Computed values

With rSCAN, we obtain for TiNb3C2N2 in P3m1 (+1% biaxial strain in the (0001) plane) a density of states within about 0.4 eV of the Fermi level of 0.490 states/eV per atom.

With PBE+D3(BJ), we obtain for trigonal Mo₄S₅SeTe₂ in P3m1 (at a pressure of 2 GPa) (remark: doubtful) a density of states within about 0.4 eV of the Fermi level of 0.116 states/eV per atom.

Calculations on hexagonal KYAg₁₀ in P6/mmm with DFT-PBEsol yield a density of states within about 0.4 eV of the Fermi level of 0.414 states/eV per atom.

With PW91, we obtain for tetragonal PtAl in P4/mmm a density of states within about 0.4 eV of the Fermi level of 0.336 states/eV per atom.

With LDA (VWN), we obtain for TiVC2 in Imma a density of states within about 0.4 eV of the Fermi level of 0.421 states/eV per atom.

Experimentally, FePd (P4/mmm) has an ordered moment of 3.01 μB (for Fe, extrapolated from room temperature to 0 K, by neutron diffraction). Calculations on L10 FePd in P4/mmm (spins ferromagnetic) with DFT-r2SCAN yield a density of states within about 0.4 eV of the Fermi level of 0.593 states/eV per atom, a spin polarisation near the Fermi level of -58.51 % and a largest spin moment on one atom of 3.205 μB.

Calculations on hP12-WB2 in P63/mmc (-0.8% biaxial strain in the (10-10) plane) with DFT-PBE yield a density of states within about 0.4 eV of the Fermi level of 0.273 states/eV per atom, an energy relative to the unstrained cell of 2.952 meV/atom and a mean in-plane stress, positive in tension of -6.181 GPa.

Calculations on trigonal Ta₂Re₂SeTe₇ in P3m1 (at a pressure of 1.5 GPa) with optB88-vdW yield a density of states within about 0.4 eV of the Fermi level of 0.695 states/eV per atom.